r²SCAN+rVV10 gives RbB4N4 (P-6m2) a magnetic moment of 0.00 μB per atom. HSE06+D3 predicts that CH2 (Pnma) has a magnetic moment of 0.00 μB per atom. r²SCAN+rVV10 gives AgBiSnSeS2 (P3m1) a magnetic moment of 0.00 μB per atom. DFT (r2SCAN) gives BaTeO3 (R3m) a magnetic moment of 0.00 μB per atom. hybrid DFT (HSE06) gives tolovkite (IrSbS) (P2_13) a magnetic moment of 0.00 μB per atom. r²SCAN+D4 predicts that GeSiAs (R-3m) has a magnetic moment of 0.00 μB per atom. r²SCAN+rVV10 gives monoclinic SiAs a magnetic moment of 0.00 μB per atom. DFT (r2SCAN) predicts that Zn4CoS5 (I-4) has a magnetic moment of 0.00 μB per atom. DFT (r2SCAN) gives YCuS2 (P3m1) a magnetic moment of 0.00 μB per atom. DFT (r2SCAN) predicts that PdCu6Zn (Fm-3m) has a magnetic moment of 0.00 μB per atom. DFT (r2SCAN) predicts that BaFeO3 (P6_3/mmc) has a magnetic moment of 0.00 μB per atom. Measurements on BaFeO3 (cubic perovskite, Pm-3m) find a saturation moment per atom of 0.7 μB (powder, in a saturating field, magnetisation). DFT (r2SCAN) predicts that SrY2H4O2 (I4/mmm) has a magnetic moment of 0.00 μB per atom.